First-principles data

Within r2SCAN, AlRhNi (space group P3m1) is found to have a lowest q = 0 optical phonon frequency ν_opt (minus sign if imaginary) of 102.2 cm-1, a 300 K lattice-scattering resistivity in the basal plane of 7.798 uOhm cm, a phonon-limited resistivity along the c axis at 300 K of 17.41 uOhm cm, a λep of 0.220 and a mean free path le of conduction electrons at 300 K of 10.38 nm.

Within PBE, delafossite InCuO2 (space group R-3m) (remark: doubtful: the gap is so narrow that the bands may be inverted) is found to have a hole effective mass (harmonic mean over directions) of 3.371 m0.

Measurements on unstrained Nb (Im-3m) find a band gap of 0 eV (a metal, no gap). Nb (space group Im-3m) (+0.75% biaxial strain in the (001) plane) was studied in PBEsol, where its calculated energy gap equals 0.00 eV.

Measurements on Ag (P63/mmc) find a volume of 17.81 Å³/atom (diffraction). Within PBEsol, hcp Ag is found to have an average volume per atom of 16.6 Å³/atom.

When unstrained CuCl (sphalerite, F-43m) is measured, the band gap is 3.4 eV (4.2 K, direct). Within PBE, CuCl (space group F-43m) (fixed CuBr cell) is found to have a calculated energy gap of 0.23 eV.

Sc4S3N (space group Pm-3m) was studied in PET-OMAD-S (machine-learned potential), where its average volume per atom equals 15.5 Å³/atom.

Within PET-OMAD-S (machine-learned potential), Cd2BaSb2 (space group P-3m1) is found to have a C44 of 6.81 GPa, a Voigt-Reuss-Hill Poisson ratio ν_VRH of 0.353, a longitudinal wave speed cL in a polycrystal of 2.985 km s⁻¹, a shear sound speed (polycrystalline) of 1.422 km s⁻¹ and a θD from elastic constants of 150.9 K.

Within PBEsol, cubic FeVSb (under 8 GPa) is found to have an average volume per atom of 15.0 Å³/atom.

HfTaN (space group P4/nmm) was studied in PET-OMAD-S (machine-learned potential), where its formation enthalpy equals -0.91 eV per atom.

Within HSEsol, PbTiO3 (space group P4mm) is found to have a calculated lowest direct bandgap of 3.454 eV.

cubic BiK3 (under 1.5 GPa) was studied in PBEsol, where its average electron effective mass equals 0.08 m0.

B1 LaP (under 4 GPa) was studied in BLYP (remark: without LO-TO splitting), where its highest phonon wavenumber at q = 0 (without LO–TO splitting) equals 163 cm-1.

Experiment gives RbYS2 (R-3m) a volume of 26.95 Å³/atom (302 K, diffraction). Within PET-OMat-S (machine-learned potential), RbYS2 (space group R-3m) is found to have an average volume per atom of 27.7 Å³/atom.

Within PBEsol, VB2 (space group P6/mmm) (on the lattice of TaB2) is found to have a ρ0λ averaged over transport directions of 7.511 10⁻¹⁶ Ω m², a product of resistivity and electron mean free path in the ab plane of 8.257 10⁻¹⁶ Ω m², a product of resistivity and electron mean free path along the c direction of 6.361 10⁻¹⁶ Ω m², a Voigt-Reuss-Hill Poisson ratio ν_VRH of 0.119, a longitudinal wave speed cL in a polycrystal of 8.802 km s⁻¹ and a shear sound speed (polycrystalline) of 5.790 km s⁻¹.

Within PBEsol, antifluorite Li2Se (remark: without LO-TO splitting) is found to have a highest phonon wavenumber at q = 0 (without LO–TO splitting) of 351 cm-1.

B2 MoTa was studied in r2SCAN, where its formation enthalpy equals -0.20 eV per atom.